Task: estimate the PET-OMat-S (machine-learned potential) result for thorium diantimonide (ThSb₂) (space group P4/nmm).
Answer: volume 29.9 Å³ per atom
Measurements on it find a volume of 28.97 Å³/atom (diffraction).